DFT results

Task: estimate the r2SCAN result for strontium disilicide in P4332.
Answer: formation energy from the elements -0.42 eV per atom
Experiment gives SrSi2 (I41/amd) a formation enthalpy of -120.9 kJ/mol, or -0.4177 eV/atom (298 K, Knudsen effusion mass spectrometry and weight loss).

Q: What does r²SCAN+rVV10 give for orthorhombic cadmium diphosphide?
A: The formation energy from the elements is -0.18 eV per atom.

Task: estimate the r2SCAN result for CrSi2-type niobium digermanide.
Answer: formation energy from the elements -0.33 eV per atom
In experiments on NbGe2 (P6222), the formation enthalpy is -87.1 kJ/mol (hexagonal, 298 K, derived from disproportionation temperature and thermodynamic data).

Q: What does r2SCAN give for ZrTe in P-6m2?
A: The formation energy from the elements is -1.04 eV per atom.

Task: estimate the r2SCAN result for Ti5NbC3 in C2/m.
Answer: formation energy from the elements -0.71 eV per atom

Q: What does r²SCAN+rVV10 give for Pb5Te4Se in I4/mmm?
A: The formation energy from the elements is -0.51 eV per atom.

Q: What does r2SCAN give for intermetallic Rh7Ir5 in Cmmm?
A: The formation energy from the elements is -0.02 eV per atom.

Task: estimate the r²SCAN+rVV10 result for B2AsP in I-42d.
Answer: formation energy from the elements -0.30 eV per atom

Q: What does r2SCAN give for intermetallic Hf5ZnSn3 in P63/mcm?
A: The formation energy from the elements is -0.45 eV per atom.

Q: What does r²SCAN+rVV10 give for Ge4Te3Se in P2/c?
A: The formation energy from the elements is -0.05 eV per atom.

Q: What does r2SCAN give for intermetallic La3Mg7Ga4 in C2/m?
A: The formation energy from the elements is -0.41 eV per atom.

Q: What does r2SCAN give for SrNi9P5 (strontium nickel phosphide) in P63/mmc?
A: The formation energy from the elements is -0.70 eV per atom.

Task: estimate the r2SCAN result for intermetallic Li2ThPt2 in I4/mmm.
Answer: formation energy from the elements -0.86 eV per atom

Q: What does r2SCAN give for RaCa2O3 (radium calcium oxide) in P-3m1?
A: The formation energy from the elements is -2.86 eV per atom.

Task: estimate the r2SCAN result for GaTi3N2 in P63/mmc.
Answer: formation energy from the elements -1.52 eV per atom

Q: What does r²SCAN+rVV10 give for AlGeTe3 in P-31m?
A: The formation energy from the elements is -0.29 eV per atom.

Task: estimate the r2SCAN result for La3Ni3Ga in Cmcm.
Answer: formation energy from the elements -0.40 eV per atom

Task: estimate the r2SCAN result for strontium trisulfide in Pmma.
Answer: formation energy from the elements -1.05 eV per atom

Task: estimate the r2SCAN result for vanadium aluminium carbide MAX phase in P63/mmc.
Answer: formation energy from the elements -0.59 eV per atom
Experiment gives it a formation enthalpy of -0.4879 eV/atom (298 K, from measured equilibrium temperature).

Task: estimate the r2SCAN result for MgZnS2 (magnesium zinc sulfide) in I-42d.
Answer: formation energy from the elements -1.30 eV per atom

Task: estimate the r2SCAN result for TiBaOF4 in Pbcm.
Answer: formation energy from the elements -3.93 eV per atom

Task: estimate the r2SCAN result for Y3MnC3 in Cmcm.
Answer: formation energy from the elements -0.41 eV per atom

Q: What does r2SCAN give for Sr2ZnMoO6 (strontium zinc molybdenum oxide) in I4/m?
A: The formation energy from the elements is -2.59 eV per atom.

Task: estimate the r2SCAN result for Nb2CP MAX phase.
Answer: formation energy from the elements -0.89 eV per atom